sperrylite (PtAs$_{2}$) | PW91 | volume 19 Å³/atom [experimental value: volume = 17.71 Å³/atom (diffraction)]
TiO$_{2}$ (P3$_{1}$21, no. 152) | DFT-PBE | volume 20 Å³/atom [experimental value: TiO2 (P42/mnm): volume = 10.41 Å³/atom (diffraction)]
In$_{2}$Al$_{2}$SbPAs$_{2}$ (Pm, no. 6) | DFT (r2SCAN) | formation energy -0.4 eV/atom
MoGeSi (I4mm, no. 107), (100) facet, 8.2 Å slab | DFT (LDA) | work function 5.0 eV
WC (Cmcm) | DFT-PBEsol | volume 11 Å³/atom [experimental value: WC (P-6m2): volume = 10.38 Å³/atom (diffraction)]
YTaW4 (F-43m) | DFT-PBE | density of states within about 0.4 eV of the Fermi level 0.476 states/eV per atom
IrO2 (Pa-3), Al substituting for Ir, 12.5% Al | revTPSS | density of states within about 0.4 eV of the Fermi level 0.563 states/eV per atom
M'-YTaO$_{4}$ (P2/c, no. 13), (010) facet, 5.5 Å slab | PBE0@PBE | ionization potential 9.3 eV
AuCdSn2, (10-10) film, about 12 Å thick (on the ordered crystal's own axes) | PW91 | work function 4.1 eV
CdZnCl$_{4}$ (C2/m, no. 12), 2D form, 1L nanosheet | HSE06@PBE | electron affinity 3.4 eV
Hg$_{3}$Zn$_{2}$SeTe$_{4}$ (Cm, no. 8) | PET-OMat-S+D3(BJ) (machine-learned potential) (remark: without LO-TO splitting) | highest zone-center phonon 186 cm-1
Na$_{3}$BN$_{2}$ (P2$_{1}$/c, no. 14), neutral B self-interstitial, supercell of 24 atoms | PBE0@PBE (remark: doubtful) | calculated widest gap near the Fermi level 2.246 eV
AlCu (R$\bar{3}$m, no. 166), substitutional Cd on the Al site, 1 of 16 replaced | PBE+D3 | density of states within about 0.4 eV of the Fermi level 0.307 states/eV per atom
Cd$_{3}$Se$_{2}$Te (Cmc2$_{1}$, no. 36), neutral Se antisite on the Cd site (next to 3 Se and 1 Te), supercell of 36 atoms | HSE06@PBE | calculated widest gap near the Fermi level 1.473 eV | calculated gap between filled and empty levels 1.473 eV
A15 Cr$_{3}$Si | DFT-PBE | density of states within about 0.4 eV of the Fermi level 0.708 states/eV per atom
In2S3 (P61) | DFT (LDA) (remark: doubtful: it includes the strain energy of another functional's geometry) | formation energy -0.6 eV/atom [experimental value: In2S3 (I41/amd): formation enthalpy = -355.6 kJ/mol (298 K)]
ZnSnPAs (R3m), neutral Zn-on-P antisite, 28-atom cell | DFT-PBE | mean outward shift of the defect site's first shell of neighbours 0.063 Å | largest shift of a host atom 0.316 Å
1T-HfSe$_{2}$ (P$\bar{3}$m1, no. 164) | optB88-vdW | electron effective mass 0.46 m_e
ZrSnS4 (P2/m), sheet, 2 layers | PBE+D3(BJ) | cleavage energy 0.4 J/m2
wurtzite AlN, (10$\bar{1}$0) facet, 8.1 Å slab | hybrid DFT (HSE06) | calculated band gap 3.7 eV [experimental value: bulk AlN (P63mc): band gap = 6.28 eV]
ZnNiTe2 (P-3m1), (10-10) surface, 11.0 Å film | DFT-PBEsol | density of states within about 0.2 eV of the Fermi level 0.642 states/eV per atom
NaO2, (010) film, about 8 Å thick | DFT-PBEsol | lattice constant a 2.906 Å | lattice constant b 4.579 Å | mean distance to the nearest neighbour 1.658 Å | height between the outermost atoms 6.577 Å
Si2GeSn (P3m1), Ga substituting for Si (next to 1 Si and 3 Sn), 1 in 18 | DFT (r2SCAN) | calculated gap between filled and empty levels 0.000 eV
CuAu-ordered InGaP2 (P-4m2), neutral Ga vacancy, 32-atom cell, from the pure elements | MS2 (remark: doubtful: it includes the strain energy of another functional's geometry) | formation energy 4.8 eV
zinc-blende SiGe | DFT-PBEsol | volume 21 Å³/atom
covellite CuS | DFT-PBEsol | volume 17 Å³/atom [experimental value: volume = 17.01 Å³/atom (diffraction)]
HfZrCN (R3m, no. 160) | DFT-PBEsol | density of states within about 0.2 eV of the Fermi level 0.241 states/eV per atom | mean Fermi velocity 8.550 10⁵ m/s
W$_{2}$S$_{3}$Se (P3m1, no. 156), substitutional Ta on the W site (next to 3 S and 3 Se), 1 of 8 replaced | DFT-PBE (remark: doubtful) | net spin moment of the cell 0.000 μB | largest spin moment on one atom 0.000 μB
Al, (0001) surface slab, ≈12-Å-thick layer | DFT-PBEsol | work function 4.2 eV
PtCu (C2/m, no. 12) | DFT (r2SCAN) | volume 14 Å³/atom
GeSiN$_{2}$O (P2$_{1}$, no. 4), (001) facet, 19.2 Å slab | hybrid DFT (HSE06) | calculated band gap 4.3 eV
AlInS$_{3}$ (R3c, no. 161) | r2SCAN+rVV10 | volume 19 Å³/atom